formula  space group  case  method  remark  result  experiment
Pt3B  P6/mmm  (11-20)-oriented surface  r²SCAN  -  surface energy 1.1 J/m2  -
Ho(OH)2Br  P2_1/m  (001)-oriented surface  r²SCAN+rVV10  4f levels left out  semilocal electron affinity 2.69 eV; semilocal ionisation energy 7.06 eV  -
Ti2AlSb3  P-4m2  (001)-oriented surface  r²SCAN  -  work function 4.6 eV  -
Mg2Si  Fm-3m  -  GGA-PBEsol  -  mean surface energy of the equilibrium shape 0.664 J/m²; share of the equilibrium shape on its main form of face 100 %; flatness of the equilibrium shape 1; elongation of the equilibrium shape 1; sphericity of the equilibrium shape 0.85; formation energy of a 5 nm particle -0.032 eV per atom  -
Nb3GaC  Cmcm  -  r²SCAN  -  shear modulus 98 GPa; Young's modulus 255 GPa  -
Pd2B  Pnnm  dilute Mo impurity  r²SCAN  -  heat of solution of Mo on Pd's site 1.16 eV; heat of solution of Mo on Pd's site at saturation 2.02 eV; change of volume by one atom of Mo on Pd's site 1.3 Å³; binding energy of Mo on Pd's site with a vacancy 0.01 eV  -
Ca2IrSi  R3m  (0001)-oriented surface  RPBE  on (0001), with the saddle 0.28 eV below the gas  barrier to splitting gaseous H2O in RPBE 0.00 eV  -
La4O4Se3  Amm2  -  evGW0  -  computed band gap 2.9 eV  band gap 1.9 eV (powder, diffuse reflectance)
Ta3AsTe3  P63/m  (10-10) surface  r²SCAN  -  work function 4.8 eV  -
MgGaAlO4  Imma  (001)-oriented surface  r²SCAN  -  ionization energy 8.4 eV  -
CaMg14CrO16  Pmmm  -  HSE  -  volume 10 Å³/atom  -
GaZr4Se8  R-3m  neutral Ga vacancy, Ga-rich  r²SCAN+rVV10  -  defect formation energy -0.3 eV  -
Mg4Pt2AlSi  P-6m2  -  r²SCAN  -  bulk modulus 103 GPa  -
La2CuInSe5  Pnma  -  HSE  -  net moment 0.0 μB/atom  -
YGaTeO6  P-31c  start: r²SCAN  G0W0 from r²SCAN  -  least direct gap by G0W0 from r2SCAN 6.17 eV; excess of the least direct gap over the band gap by G0W0 from r2SCAN 0.08 eV  -
AuIn2  Fm-3m  -  r²SCAN+rVV10  -  shear modulus 24 GPa; Young's modulus 66 GPa  -
Ba2HfO4  I4/mmm  -  HSE  -  computed least direct gap 5.07 eV; computed band gap with spin-orbit coupling 4.85 eV; density 7.36 g/cm³; energy above competing phases -11 meV/atom  -
Li4OCl2  I4/mmm  -  an optimally tuned hybrid  -  computed band gap 8.3 eV  -
DyMnO3  P63cm  neutral O vacancy  r²SCAN  4f moments left out  change of the net moment by a vacancy 0.00 μB  -
Y2Mo3Ge4  Pnma  -  r²SCAN  -  energy of formation -0.6 eV/atom  -
Hf4NiGa  P4/mcc  (332)-oriented surface  r²SCAN  -  surface energy 2.0 J/m2  -
Rb3AuPb4  Pmmn  -  r²SCAN  -  energy of the cheapest swap of two unlike atoms 1.20 eV  -
AlGeSe  R-3m  -  DD-r²SCANH with spin-orbit coupling  -  excess of the least direct gap over the band gap by DD-r2SCANH 0.14 eV  -
LaZnTl  P63/mmc  -  r²SCAN  -  bulk modulus 59 GPa  -